Computed values

CoTe (space group No. 194); r²SCAN; shear modulus G: 45 GPa; Young's modulus of elasticity: 114 GPa
FeCo4Ni4 (space group No. 164); r²SCAN; volumetric mass density: 9.03 g cm⁻³; decomposition energy (negative if stable): 71 meV/atom; cohesive energy of the solid: 4.69 eV/atom; total DOS at the Fermi energy: 0.92 per eV per atom
Pd2MnSn (space group No. 225), (111) facet; r²SCAN; work function: 3.84 eV
C3O6N8 (space group No. 18); evGW0 from r²SCAN; minimum direct band gap (evGW0): 6.39 eV
Ti6Ga2N (space group P-3m1); r²SCAN; largest local moment: 0.22 μ_B; magnetization: 0.00 T; spin polarization ratio at the Fermi energy (absolute value): 0.00 %; min(E_non-FM) − EFM: -4 meV per magnetic atom
Cd4ZnS5 (space group I-4); HSE06; computed energy gap: 2.32 eV
MnCo2Al4 (space group R-3m); r²SCAN; bulk modulus: 145 GPa
wurtzite BP; r²SCAN; ΔHf: -0.47 eV/atom [measured: BP (F-43m): formation enthalpy -115 kJ/mol (give or take 0.024, from β-rhombohedral boron and white phosphorus, at 298 K, by fluorine combustion calorimetry)]
Na4Mn2O5 (space group No. 70); r²SCAN; bulk modulus: 90 GPa
BaPtH6 (space group No. 166); r²SCAN (remark: the crystal is unstable); H2 release energy: -0.13 eV per molecule
Er2FeCo2 (space group Immm); r²SCAN (remark: 4f moments left out); magnetic moment: 0.00 μB/atom
Li2Co(CO3)2 (space group No. 43); r²SCAN; volume: 10.8 Å³/atom
inverse Heusler Fe2CoSi (space group F-43m); r²SCAN; largest local moment: 2.81 μ_B; magnetization: 1.42 T; spin polarization ratio at the Fermi energy (absolute value): 15 %; min(E_non-FM) − EFM: 127 meV per magnetic atom [measured: saturation moment per atom 1.3 μB (polycrystal, 1.8 K, SQUID magnetometry)]
BaNi2Cu3 (space group No. 191); r²SCAN; volume: 15.6 Å³/atom
monoclinic As2Te3; G0W0 with spin-orbit coupling; computed energy gap: 0.61 eV [measured: band gap 1.0 eV (298 K)]
alpha-SnTe; r²SCAN+rVV10; bulk modulus: 37 GPa [measured: SnTe (rock-salt, Fm-3m): bulk modulus 42 GPa]
Na4GeO4 (space group No. 2); HSE06; computed energy gap: 4.66 eV
CdGeO3 ilmenite; HSE06; computed lowest direct bandgap: 3.52 eV; computed band gap with SOC: 3.36 eV
La3CuSnSe7 (space group No. 173); HSE06; magnetic moment: 0.00 μB/atom
Fe3Pd4Cu (space group No. 123), (111) facet; r²SCAN; work function: 4.36 eV
PF5 (space group No. 194), (21-30) facet; r²SCAN+rVV10; surface energy: 0.11 J m⁻²
LaY2Pt (space group No. 62), spin-paired calculation; r²SCAN; volumetric mass density: 7.22 g cm⁻³; cohesive energy of the solid: 5.18 eV/atom; total DOS at the Fermi energy: 0.93 per eV per atom
AgZnGaS3 (space group No. 8); r²SCAN; volume: 20.9 Å³/atom
KCu2VS4 (space group No. 40); r²SCAN; volume: 22.1 Å³/atom
GdNi3Al9 (space group R32); PBEsol+DMFT at 600 K with a fixed double counting, paramagnetic; charge gap of the paramagnetic DMFT solution: 0.0 eV; ratio of the DMFT effective mass to the band mass: 1.05; coefficient of the T-linear electronic heat capacity per formula unit in DMFT: 6.1 mJ/(mol K²); maximum DMFT instantaneous local moment √⟨m_z²⟩: 0.96 μ_B; largest long-lived local moment along one axis in paramagnetic DMFT: 0.00 μ_B
In3Te2 (space group No. 166); r²SCAN+rVV10; magnetic moment: 0.00 μB/atom
Cd4TeSe3 (space group No. 215); r²SCAN+rVV10; magnetic moment: 0.00 μB/atom
BaIn6 (space group No. 125), (211) facet; r²SCAN; surface energy: 0.54 J m⁻²
Sr2ScRuO6 (space group No. 2), pH: 7; a Pourbaix diagram (r²SCAN, with tabulated energies of ions and oxides); aqueous decomposition free energy ΔG_pbx at 1.23 V and pH 7: 0.15 eV/atom; atomic fraction lost to dissolution or gas evolution at pH 7 and 1.23 V (excluding O and H): 50 %; volume of oxygen-bearing solid decomposition products relative to the original volume at 1.23 V and pH 7: 0.5
NaAlO2 (space group No. 227); r²SCAN; volumetric mass density: 2.18 g cm⁻³; decomposition energy (negative if stable): 310 meV/atom; cohesive energy of the solid: 5.09 eV/atom [measured: NaAlO2 (β, Pna21): density 2.693 g/cm³]
TaMn3 (space group No. 225); r²SCAN; volumetric mass density: 9.63 g cm⁻³; decomposition energy (negative if stable): 134 meV/atom; cohesive energy of the solid: 4.34 eV/atom; total DOS at the Fermi energy: 0.79 per eV per atom
SmMn2Ge2 (space group No. 139); r²SCAN (remark: 4f levels left out); computed energy gap: 0.00 eV